When In$_2$Ga$_3$AlAs$_3$P$_3$ [Cm] is calculated with rSCAN, the directional harmonic mean hole mass ⟨1/m$_h$*⟩⁻¹ is 0.221 m0.

When Na$_3$LiAgCl$_3$Br$_2$ [Imm2] is calculated with GGA-PBEsol, the density is 3.409 g/cm3, the mean nearest-neighbour (NN) spacing is 2.748 angstrom, the a-axis length is 3.967 angstrom, the unit cell dimension b is 5.608 angstrom, the unit cell dimension c is 19.70 angstrom and the mean nearest-neighbour (NN) distance of sodium for a coordination number of 6 is 2.828 angstrom.

We ran r2SCAN+rVV10 on rock salt tin(II) selenide (remark: doubtful: it includes the strain energy of another functional's geometry) and found that its formation energy is -0.45 eV atom⁻¹. As measured, SnSe (Pnma) has a formation enthalpy of -94.1 kJ/mol (298 K).

When arsenic replacing sulfur in TaMoS$_2$Se$_2$ [P-6m2] (1-in-8 replacement) is calculated with vdW-DF-cx (remark: doubtful: it includes the strain energy of another functional's geometry), the energy of substitution is 2.58 eV.

When a sheet of Sn4Se5S3 [Cm] (2 layers) is calculated with vdW-DF2 (remark: doubtful), the ionisation energy is 6.32 eV.

When a thin film exposing the (100) face of HfTi$_2$ (~7 Å thick ({111} of the parent cubic lattice), outermost Ti replaced by Ta) is calculated with LDA, the average DOS within approximately ±0.2 eV of the Fermi level is 1.535 states/eV per atom.

We ran HSE06@PBE on the (100) surface of ZrHfO4 [I-4m2] (6.0 Å film) and found that its calculated minimum direct band gap is 5.810 eV.

We ran PET-MAD-S 1.6 (machine-learned potential) on ordered Rb$_{0.5}$Na$_{0.5}$LiO(100) [Pmn2$_1$] (5.2 Å slab) and found that its surface energy σ is 0.48 J/m².

We ran MACE-MPA-0 (machine-learned potential) on a neutral vacancy on the oxygen sublattice (next to 4 Ge) in ordered Sn$_{0.5}$Ge$_{0.5}$O [P4/nmm] (32-atom cell, μ$_i$ = μ$_i$(pure element)) (remark: doubtful: it includes the strain energy of another functional's geometry) and found that its E$_{form}$ is 3.26 eV.

When CuAlH$_4$(100) [Cmmm] (11.8 Å slab) is calculated with MACE-MPA-0 (machine-learned potential), the surface energy σ is 0.69 J/m².

When a neutral vacancy on the aluminum sublattice (site 4 of 4) in ordered AlP$_{0.75}$Sb$_{0.25}$ [Cm] (32-atom cell, μ$_i$ = μ$_i$(pure element)) is calculated with PET-OMAD-S+D3(BJ) (machine-learned potential), the E$_{form}$ is 4.18 eV.

When a neutral germanium-on-silicon antisite defect (4-fold site) in Si$_2$CGe [P3m1] (36-site supercell) is calculated with r2SCAN+D3(BJ), the average DOS within approximately ±0.4 eV of the Fermi level is 0.163 states/eV per atom.

We ran r²SCAN on ordered Cd$_{0.75}$Zn$_{0.25}$Se [Pc] and found that its formation energy is -0.77 eV atom⁻¹.

We ran GGA-PBEsol on ordered Hf$_{0.5}$Ti$_{0.5}$Ge(010) [Amm2] (7.6 Å slab) and found that its surface energy σ is 1.80 J/m².

We ran PBEsol+D3 on ordered Ga$_{0.8}$Al$_{0.2}$P$_{0.2}$As$_{0.8}$(100) [Imm2] (8.0 Å slab) and found that its ionisation energy is 5.08 eV.

When a neutral Se vacancy (site 1 of 4) in PtMo3Se8 [Pmm2] (24-atom cell) is calculated with rVV10, the average DOS within approximately ±0.4 eV of the Fermi level is 0.297 states/eV per atom.

When a neutral Ba vacancy in BaSrHfTiO6 [F-43m] (40-atom cell) is calculated with GGA-PBE, the average outward movement of the atoms coordinating the defect site is 0.054 angstrom and the largest host-atom relaxation distance is 0.073 angstrom.

When the (11-20) surface of delta-WN [P-6m2] (7.1 Å film) is calculated with GGA-PBE, the average DOS within approximately ±0.2 eV of the Fermi level is 0.602 states/eV per atom.

When BAlP$_2$(11-20) [R3m] (5.3 Å slab) is calculated with PBE+D3 (remark: doubtful: it includes the strain energy of another functional's geometry), the surface energy σ is 0.89 J/m².

We ran r²SCAN on the (001) surface of Ti [Fm-3m] (8.2 Å film) and found that its average DOS within approximately ±0.2 eV of the Fermi level is 1.389 states/eV per atom.

When Au$_2$CdHfSn$_2$(11-20) [R3m] (6.9 Å slab) is calculated with PET-OMAD-S (machine-learned potential), the surface energy σ is 1.08 J/m².

When a thin film exposing the (11-20) face of AlBN$_2$ (~7 Å thick, outermost N replaced by Sb) is calculated with PBE+D3(BJ), the conduction band minimum below the vacuum level is 3.87 eV.

We ran r2SCAN+D4 on AgBr [F-43m] and found that its mean atomic volume is 30.0 Å³/atom. In experiments on AgBr (Fm-3m), the volume is 24.07 Å³/atom (diffraction).

We ran LDA on CuBi$_2$(101) [I4/mcm] (4.4 Å slab) (remark: doubtful) and found that its average DOS within approximately ±0.2 eV of the Fermi level is 0.290 states/eV per atom.